MnPtF₆ (R3̄) by PBE -> cell volume per atom 14.6 A^3/atom; vs measured: volume 13.30 Å³/atom (diffraction)
Bi₂GeTe₄ (R3̄m) by vdW-DF3-opt2 -> cell volume per atom 32.3 A^3/atom; vs measured: volume 29.61 Å³/atom (diffraction)
Gd2Ta3CN4 (P63/mmc) by r2SCAN -> cell volume per atom 12.1 A^3/atom
KLiTe (P4/nmm) by r²SCAN+rVV10 -> cell volume per atom 29.4 A^3/atom; vs measured: volume 30.12 Å³/atom (diffraction)
LuVO₃ (Fddd) by r²SCAN+U -> cell volume per atom 12.6 A^3/atom
Li₂MnCl₄ (Imma) by r²SCAN+U+rVV10 -> cell volume per atom 20.2 A^3/atom
LaPd₂Cu (Cmcm) by PBE -> cell volume per atom 19.3 A^3/atom
HfOS (R-3m) by r²SCAN+rVV10 -> cell volume per atom 16.5 A^3/atom
Na₃H₅O₂(SO₄)₂ (P1̄) by PBE -> cell volume per atom 14.2 A^3/atom
Nb₃Ni₅Sb₅ (I4̄m2) by PBE -> cell volume per atom 20.2 A^3/atom
SrLaNiO₄ (Cmmm) by r²SCAN+U -> cell volume per atom 13.0 A^3/atom
KNaPtAs₂ (Cmcm) by r2SCAN -> cell volume per atom 24.6 A^3/atom